First-principles data

- GaAgRhIr in No. 216: PET-OMAD-S (machine-learned potential) volume 14 Å³ per atom
- Zn4CaSe4Te in No. 44, +1.5% [100]/[010] shear strain: r2SCAN lowest optical phonon at the zone centre (negative if imaginary) 27.01 cm⁻¹, mean electronic relative permittivity 6.107, long-wavelength refractive index (mean over directions) 2.471
- zinc blende indium monoantimonide: SCAN0 computed band gap 0.9 eV [observed: band gap = 0.16 eV]
- carbon bisulfide in No. 167, external pressure of 8 GPa: LDA lowest optical phonon at the zone centre (negative if imaginary) 36.50 cm⁻¹
- CaF2-type cobalt disilicide, +2% equibiaxial strain in (111): HSE06 density of states within about 0.2 eV of the Fermi level 0.274 states/eV per atom, mean Fermi velocity 9.321 10⁵ m/s
- Co2MnMg in No. 123, -0.75% equibiaxial strain in (001): LDA net magnetic moment 0.8 μB per atom
- YInSc3N5 in No. 44: r2SCAN+SOC mean electron effective mass 0.34 electron masses
- In2Ag2MgSr in No. 164, +3% [1-100]/[0001] shear strain: HISS+SOC density of states within about 0.2 eV of the Fermi level 0.354 states/eV per atom, energy relative to the unstrained cell 1.197 meV/atom, shear stress 0.501 GPa
- gamma-trigermanium tetranitride, -1% [001] uniaxial strain: Hartree-Fock energy relative to the unstrained cell 1.151 meV/atom, uniaxial stress, positive in tension -3.832 GPa
- germanium ditelluride in No. 14: HSE12 computed smallest direct gap 1.173 eV
- ordered Mg0.5Cd0.25Zn0.25O in No. 47: rVV10 formation energy -2.0 eV per atom
- LaTeF in No. 194: PBEsol (remark: without LO-TO splitting) highest zone-center phonon frequency 263 cm⁻¹
- AlZnSiN3 in No. 4: HSEsol computed band gap 5.0 eV
- Ti6O in No. 162, +1.2% [0001] uniaxial strain: HSE06 computed band gap 0.0 eV
- AgPdNb4 in No. 65: MACE-MPA-0 (machine-learned potential) lowest optical phonon at the zone centre (negative if imaginary) 73.05 cm⁻¹
- PbGe3 in No. 122, in the unit cell of SnGe3: PBEsol lowest optical phonon at the zone centre (negative if imaginary) 32.96 cm⁻¹
- Ti2ZrLuP2 in No. 107: MACE-MPA-0 (machine-learned potential) lowest optical phonon at the zone centre (negative if imaginary) 117.0 cm⁻¹
- Al2NaS3I in No. 8, -0.75% equibiaxial strain in (001): HSE06 computed band gap 3.4 eV
- CdY3C in Pm-3m: r2SCAN-L (remark: doubtful: the average over energy may be far from the value at the Fermi level itself, and can even change the other way) density of states within about 0.2 eV of the Fermi level 1.353 states/eV per atom
- Au5Ir2 in No. 12: PBEsol (remark: without LO-TO splitting) highest zone-center phonon frequency 167 cm⁻¹
- PtRuMo4Nb2 in No. 47: r2SCAN density 11.29 g/cm³, mean distance to the nearest neighbour 2.556 Å, lattice constant a 5.022 Å, lattice constant b 5.023 Å, lattice constant c 5.051 Å, mean distance from the Ru site to its 12 nearest neighbours 2.803 Å
- Mn3Nb2Ta in No. 123: PET-OMat-S (machine-learned potential) bulk modulus 216 GPa
- MoV2TaO6 in No. 146, external pressure of 7.5 GPa: PBEsol (remark: doubtful: it relaxed to a cell whose proportions differ from the given one's by over 8%; without LO-TO splitting) highest zone-center phonon frequency 692 cm⁻¹
- Hg2BeTe3 in No. 36: optPBE-vdW (remark: doubtful: the gap is so narrow that the bands may be inverted) mean electron effective mass 0.03 electron masses